Computed values

| Compound | Space group | System | Theory | Remark | Result | experimental value |
|---|---|---|---|---|---|---|
| Ti6InGe | No. 187 | - | SCAN+rVV10 | - | density of states within about 0.2 eV of the Fermi level 0.758 states/eV per atom | - |
| OsSi4P4 | No. 1 | - | PET-OMAD-S (machine-learned potential) | - | volume 16.7 Å³ per atom | - |
| La4Lu2O9 | P-3m1 | - | LDA | doubtful: it includes the strain energy of another functional's geometry | formation energy -3.77 eV per atom | - |
| RbBrF | I4/mmm | - | DSH | - | computed smallest direct gap 6.006 eV | - |
| Hf4AsGeN2 | No. 187 | - | GGA-PBEsol | - | density of states within about 0.2 eV of the Fermi level 0.280 states/eV per atom | - |
| FeRhCoSi | No. 216 | - | MACE-MPA-0 (machine-learned potential) | without LO-TO splitting | highest zone-center phonon frequency 276 cm⁻¹ | - |
| ZnNi4AlP | No. 123 | - | HISS | - | computed band gap 0.00 eV | - |
| ScRu2GeP | No. 107 | - | PET-MAD-S 1.6 (machine-learned potential) | - | lowest optical phonon at the zone centre (negative if imaginary) 117.8 cm⁻¹ | - |
| LiZrRhSn | No. 216 | -0.75% equibiaxial strain in (001) | LDA | - | volume 15.9 Å³ per atom | - |
| TiRh2Al | No. 123 | - | HSEsol | - | volume 13.7 Å³ per atom | - |
| Pt3In | No. 194 | - | GGA-PBEsol | - | resistivity from phonons at 300 K (in the basal plane) 43.40 μΩ cm; resistivity from phonons at 300 K (along c) 20.16 μΩ cm; electron-phonon coupling constant λ 0.409; electrons' mean free path at 300 K 4.546 nm | - |
| K2LiIrH6 | No. 164 | - | GGA-PBEsol | - | formation energy -0.47 eV per atom | - |
| GaAlPAs | No. 160 | uniaxially strained by -1% along [0001] | LDA | - | volume 20.9 Å³ per atom | - |
| AgSc2BiSe2 | I-4m2 | - | MS0 | - | volume 30.7 Å³ per atom | - |
| AgGaSeTe | No. 9 | - | PBEsol+D3 | - | formation energy -0.27 eV per atom | - |
| CsCuTe | No. 194 | - | PET-OMat-S+D3(BJ) (machine-learned potential) | without LO-TO splitting | highest zone-center phonon frequency 168 cm⁻¹ | - |
| La2Cu4Zn3Hg | No. 21 | - | GGA-PBEsol | - | volume 18.3 Å³ per atom | - |
| SrPb3Te4 | No. 65 | - | RS-DDH | - | computed smallest direct gap 1.335 eV | - |
| ScGaAlN3 | No. 156 | +0.75% equibiaxial strain in (0001) | PET-MAD-S 1.6 (machine-learned potential) | - | energy relative to the unstrained cell 1.989 meV/atom; mean in-plane stress, positive in tension 4.359 GPa | - |
| B4P3Sb | P3m1 | +0.5% uniaxial strain along [1-100] | BEEF-vdW | without LO-TO splitting | highest zone-center phonon frequency 786 cm⁻¹ | - |
| Fr2WOCl5 | No. 107 | +3% equibiaxial strain in (001) | r²SCAN | - | energy relative to the unstrained cell 2.849 meV/atom; mean in-plane stress, positive in tension 0.400 GPa | - |
| fluorite-type PtAl2 | Fm-3m | - | MS1 | - | volume 17.2 Å³ per atom | volume = 17.20 Å³/atom (diffraction) |
| MgYPdSi2 | F222 | - | PET-OMAD-S (machine-learned potential) | - | highest zone-centre vibration of the computed cell 476.0 cm⁻¹ | - |
| FeB | No. 187 | +1.5% equibiaxial strain in (11-20) | PET-OMAD-S (machine-learned potential) | without LO-TO splitting | highest zone-center phonon frequency 643 cm⁻¹ | - |